Computed values

## TaMoPt2Se8 (space group P-6m2), +1.6% [1-100] uniaxial strain
rev-vdW-DF2 results
calculated band gap Eg: 0.00 eV

## Fe3Co2Ni (space group P4/mmm), +1.8% shear strain between [100] and [001]
r2SCAN results
calculated band gap Eg: 0.00 eV

## carbon dioxide (space group P42/mnm)
HSE06@PBE results
calculated band gap Eg: 1.92 eV

## La2Cl3I3 (space group Amm2), +1.5% [100] uniaxial strain
HSEsol results
calculated band gap Eg: 2.75 eV

## NaLaGe2O6 (space group I-42m)
HSE06@PBE results
calculated band gap Eg: 2.77 eV

## TaNbCo6 (space group P-6m2), +1.5% [11-20] uniaxial strain
PBEsol results
calculated band gap Eg: 0.00 eV

## Pb2TeO5 (space group C2/m)
LAK results
calculated band gap Eg: 2.07 eV

## lithium caesium sulphate (space group P63)
PBE results
calculated band gap Eg: 5.42 eV

## Sr2OCl2 (space group Cmmm), constrained to the Sr2OBr2 lattice
SCAN results
calculated band gap Eg: 3.87 eV

## zincblende cadmium(II) telluride (space group F-43m)
HSE06 results
calculated band gap Eg: 1.37 eV
measured: band gap = 1.47 eV (300 K)

## WMo3S8 (space group Cm), +2% uniaxial strain along [010], other dimensions held
HSE06@PBE results
calculated band gap Eg: 1.30 eV

## Cu2In2HfSnO8 (space group Imm2)
PBEsol results
calculated band gap Eg: 0.00 eV

## rutile-type calcium dichloride, pressurized to 3 GPa
B3LYP results
calculated band gap Eg: 7.23 eV
measured: CaCl2 (Pnnm) at ambient pressure: band gap = 10.5 eV (single crystal, XPS and quantum yield)

## LuGaAl2S6 (space group R3)
HSE06@PBE results
calculated band gap Eg: 2.63 eV

## Zn2STe (space group R3m)
HSE06@PBE results
calculated band gap Eg: 1.15 eV
measured: ZnS0.5Te0.5 (alloy): band gap = 2.36 eV

## Si2GeN4 (space group P21/m), -1.2% biaxial strain parallel to (100)
LDA results
calculated band gap Eg: 3.79 eV

## K2AuGaI6 (space group P4/mmm)
WC results
calculated band gap Eg: 0.00 eV

## tin monocarbide (space group P63mc)
HSE06@PBE results
calculated band gap Eg: 1.63 eV

## alpha-cristobalite silicon(IV) oxide (space group P41212), -1% [001] uniaxial strain
HSE06@PBE results
calculated band gap Eg: 7.33 eV
measured: unstrained SiO2 (quartz, P3121): band gap = 9.0 eV (approximate)

## trigonal elemental selenium, pressurized to 6 GPa
PBE+D3(BJ) results
remark: doubtful: the gap is so narrow that the bands may be crossed or inverted
calculated band gap Eg: 0.02 eV
measured: Se (hexagonal selenium, P3121) at ambient pressure: band gap = 1.8 eV (quoted experimental value)

## CdCoSeTe (space group Cm), constrained to the CdMnSeTe lattice
PBEsol results
calculated band gap Eg: 0.00 eV

## HfZr3O8 (space group Pmm2), +2% [010] uniaxial strain
HSE06@PBE results
calculated band gap Eg: 6.10 eV

## WZr2SnTe8 (space group Pm), pressurized to 4 GPa
r2SCAN results
calculated band gap Eg: 0.00 eV

## ScAlN2 (space group I41/amd), +1.6% biaxial strain parallel to (001)
WC results
calculated band gap Eg: 0.96 eV